Computed values

Q: What does rev-vdW-DF2 give for W₃O₅Se₄ in Amm2 (at 2 gigapascals)?
A: The lattice constant a is 3.703 Å, the lattice constant b is 7.538 Å, the lattice constant c is 18.17 Å, the density is 6.203 g/cm³, the mean distance to the nearest neighbour is 2.025 Å and the shortest distance from W to its first shell of neighbours is 1.744 Å.

Q: What does DFT-PBEsol give for cubic BaZrO₃ in Pm3̄m?
A: The lattice constant a is 4.191 Å, the density is 6.240 g/cm³ and the mean distance to the nearest neighbour is 2.269 Å.
In the lab, it shows a = 4.19 Å and a density of 6.24 g/cm³ (cubic perovskite).

Q: What does PBE+U give for Na₄Cu₃FeF₁₂ (sodium copper iron fluoride) in Amm2?
A: The lattice constant a is 3.983 Å, the lattice constant b is 8.240 Å and the lattice constant c is 16.41 Å.

Task: estimate the DFT-PBEsol result for Co₃NiSi₈ (cobalt nickel silicide) in Pm3̄m.
Answer: lattice constant a 5.323 Å, density 5.067 g/cm³ and mean distance to the nearest neighbour 2.301 Å

Q: What does DFT (LDA) give for Cu2O in Pn-3m?
A: The lattice constant a is 4.182 Å, the density is 6.499 g/cm³ and the mean distance to the nearest neighbour is 1.811 Å.
As measured, it has a = 4.26 Å (cubic) and a density of 6.1 g/cm³.

Task: estimate the DFT-PBEsol result for a sheet of BiSbSe3.
Answer: lattice constant a 4.049 Å, mean distance to the nearest neighbour 2.844 Å and height between the outermost atoms 6.916 Å

Q: What does DFT-PBE give for Sc₂In₃GaN₆ (scandium indium gallium nitride) in P4mm?
A: The lattice constant a is 3.249 Å, the lattice constant c is 13.76 Å, the density is 6.724 g/cm³, the mean distance to the nearest neighbour is 2.214 Å, the shortest distance from Sc to its first shell of neighbours is 2.110 Å and the longest distance from Sc to its first shell of neighbours is 2.388 Å.

Q: What does DFT-PBE give for ZrTiGe2 in Amm2?
A: The lattice constant a is 7.552 Å, the lattice constant b is 3.861 Å, the lattice constant c is 4.890 Å, the density is 6.623 g/cm³, the mean distance to the nearest neighbour is 2.670 Å and the shortest distance from Ge to its first shell of neighbours is 2.635 Å.

Task: estimate the DFT-PBE result for Li₂VCrO₄ (lithium vanadium chromium oxide) in C2/m.
Answer: lattice constant a 9.935 Å, lattice constant b 2.903 Å, lattice constant c 4.970 Å, density 4.245 g/cm³, mean distance to the nearest neighbour 2.028 Å and β of the conventional cell 99.27 °

Task: estimate the DFT-PBE result for Pt₂PdNiSi₄ (platinum palladium nickel silicide) in Pm (+2.4% (100) biaxial strain).
Answer: lattice constant a 5.392 Å, lattice constant b 3.628 Å, lattice constant c 6.115 Å, density 9.267 g/cm³, mean distance to the nearest neighbour 2.411 Å and shortest distance from Si to its first shell of neighbours 2.369 Å

Q: What does PBE+U give for V₇AgO₁₂ (vanadium silver oxide) in C2/m?
A: The lattice constant a is 10.40 Å, the lattice constant b is 7.535 Å, the lattice constant c is 7.550 Å and the β of the conventional cell is 133.4 °.

Q: What does DFT-PBE give for Ba3Mn4Si16 in I4/mmm?
A: The lattice constant a is 6.415 Å and the lattice constant c is 20.44 Å.

Task: estimate the DFT-PBEsol result for CoNiSi4 in C2/m.
Answer: lattice constant a 12.51 Å, lattice constant b 3.770 Å, lattice constant c 6.535 Å, density 5.035 g/cm³, mean distance to the nearest neighbour 2.293 Å and β of the conventional cell 100.1 °

Q: What does DFT-PBE give for Ti₂Pt₂GeSi in R3m (-0.8% (0001) biaxial strain)?
A: The lattice constant a is 4.168 Å, the lattice constant c is 20.73 Å, the density is 9.368 g/cm³, the mean distance to the nearest neighbour is 2.550 Å, the shortest distance from Si to its first shell of neighbours is 2.543 Å and the longest distance from Si to its first shell of neighbours is 2.546 Å.

Task: estimate the DFT-PBE result for the Ni-Cu-Sn compound Ni₃Cu₃Sn₂ in Pmm2 (at 2 gigapascals).
Answer: lattice constant a 4.294 Å, lattice constant b 5.410 Å, lattice constant c 4.653 Å, density 9.282 g/cm³, mean distance to the nearest neighbour 2.603 Å and shortest distance from Sn to its first shell of neighbours 2.655 Å

Q: What does DFT (r2SCAN) give for Pb2ZrTiO6 in R3m (-1% biaxial strain in the (0001) plane)?
A: The lattice constant a is 5.677 Å, the lattice constant c is 14.35 Å, the density is 8.078 g/cm³, the mean distance to the nearest neighbour is 2.050 Å, the shortest distance from Ti to its first shell of neighbours is 1.885 Å and the longest distance from Ti to its first shell of neighbours is 2.071 Å.

Task: estimate the DFT-PBE result for GaAl2N2P in P21 (+3% uniaxial strain along [100]).
Answer: lattice constant a 6.031 Å, lattice constant b 5.439 Å, lattice constant c 5.864 Å, density 3.655 g/cm³, mean distance to the nearest neighbour 2.017 Å and shortest distance from P to its first shell of neighbours 2.354 Å

Q: What does DFT-PBE give for Dy2Ni2SiGe2 in Cmcm?
A: The lattice constant a is 4.082 Å, the lattice constant b is 17.74 Å and the lattice constant c is 6.663 Å.

Task: estimate the DFT-PBEsol result for ScInO₃ (scandium indium oxide) in P6₃/mmc.
Answer: lattice constant a 3.431 Å, lattice constant c 12.54 Å, density 5.399 g/cm³, mean distance to the nearest neighbour 2.082 Å, shortest distance from In to its first shell of neighbours 2.230 Å and longest distance from In to its first shell of neighbours 2.230 Å

Task: estimate the DFT (r2SCAN) result for the Ta-Al compound Ta₃Al₅ in Pmmm (+2.4% (010) biaxial strain).
Answer: lattice constant a 3.943 Å, lattice constant b 3.964 Å, lattice constant c 8.440 Å, density 8.531 g/cm³, mean distance to the nearest neighbour 2.791 Å and shortest distance from Al to its first shell of neighbours 2.780 Å

Q: What does PBE+D3(BJ) give for NbSe₂ (niobium selenide) in P6₃/mmc (at 3 gigapascals)?
A: The lattice constant a is 3.383 Å, the lattice constant c is 11.86 Å, the density is 7.089 g/cm³, the mean distance to the nearest neighbour is 2.578 Å, the shortest distance from Se to its first shell of neighbours is 2.578 Å and the longest distance from Se to its first shell of neighbours is 2.578 Å.
When NbSe2 (2H, P63/mmc) at ambient pressure is measured, the density is 6.3 g/cm³. When NbSe2 (P63/mmc) at ambient pressure is measured, a = 3.442, c = 12.547 Å.

Q: What does DFT-PBE give for willemite-II Si3N4 in I-43d (-3% biaxial strain in the (111) plane)?
A: The lattice constant a is 6.393 Å, the density is 3.571 g/cm³, the mean distance to the nearest neighbour is 1.722 Å, the shortest distance from N to its first shell of neighbours is 1.718 Å, the longest distance from N to its first shell of neighbours is 1.744 Å and the strain normal to the (111) plane is 1.426 %.
When unstrained Si3N4 (β, P63/m) is measured, the density is 3.187 g/cm³ (calculated from lattice constants).

Task: estimate the DFT (r2SCAN) result for TaNbN in Cm (-0.8% uniaxial strain along [100]).
Answer: lattice constant a 5.257 Å, lattice constant b 9.197 Å, lattice constant c 4.970 Å, density 11.94 g/cm³, mean distance to the nearest neighbour 2.148 Å and shortest distance from Ta to its first shell of neighbours 2.130 Å

Q: What does DFT-PBE give for HfNb₇C₂N₆ in Pmm2 (at 5 gigapascals)?
A: The lattice constant a is 4.402 Å, the lattice constant b is 4.407 Å, the lattice constant c is 8.960 Å, the density is 8.950 g/cm³, the mean distance to the nearest neighbour is 2.201 Å and the shortest distance from Hf to its first shell of neighbours is 2.202 Å.

Task: estimate the DFT-PBE result for LiC in Immm (-2.25% biaxial strain in the (100) plane).
Answer: lattice constant a 3.654 Å, lattice constant b 4.720 Å, lattice constant c 5.246 Å, density 1.391 g/cm³, mean distance to the nearest neighbour 1.700 Å and shortest distance from Li to its first shell of neighbours 2.144 Å
As measured, LiC (Immm) has a = 3.656, b = 4.834, c = 5.442 Å (single crystal, powder X-ray diffraction, on the paper's own axes). As measured, unstrained LiC (orthorhombic, Immm) has a density of 1.3 g/cm³.

Q: What does PBE+U give for SrMgCoF₆ (strontium magnesium cobalt fluoride) in P3̄1c?
A: The lattice constant a is 5.360 Å and the lattice constant c is 10.46 Å.

Task: estimate the PBE+D3(BJ) result for GaBiI (gallium bismuth iodide) in P3̄m1.
Answer: lattice constant a 4.320 Å, lattice constant c 11.34 Å, density 7.349 g/cm³ and mean distance to the nearest neighbour 2.955 Å

Task: estimate the PBE+U result for Li₃NiIrO₅ (lithium nickel iridium oxide) in P1̄.
Answer: lattice constant a 5.132 Å, lattice constant b 5.905 Å and lattice constant c 6.683 Å

Task: estimate the DFT (LDA) result for YLiS₂O₈ in Amm2 (at 10 gigapascals).
Answer: lattice constant a 6.366 Å, lattice constant b 6.489 Å, lattice constant c 5.895 Å, density 3.927 g/cm³ and mean distance to the nearest neighbour 1.566 Å

Q: What does r2SCAN+rVV10 give for CdPbSe₂ (cadmium lead selenide) in P4mm (at 4 gigapascals)?
A: The lattice constant a is 5.136 Å, the lattice constant c is 3.730 Å, the density is 8.062 g/cm³, the mean distance to the nearest neighbour is 2.759 Å, the shortest distance from Se to its first shell of neighbours is 2.675 Å and the longest distance from Se to its first shell of neighbours is 2.675 Å.

Q: What does DFT-PBE give for SbAgSn₂Al₂ in P6̄m2?
A: The lattice constant a is 4.981 Å, the lattice constant c is 6.438 Å, the density is 6.254 g/cm³, the mean distance to the nearest neighbour is 2.920 Å, the shortest distance from Sb to its first shell of neighbours is 2.876 Å and the longest distance from Sb to its first shell of neighbours is 3.348 Å.

Task: estimate the DFT-PBEsol result for MnFe2Pt4Ni5 in Pmmm (-1% uniaxial strain along [100]).
Answer: lattice constant a 3.604 Å, lattice constant b 3.717 Å, lattice constant c 11.11 Å, density 13.84 g/cm³, mean distance to the nearest neighbour 2.543 Å and shortest distance from Mn to its first shell of neighbours 2.574 Å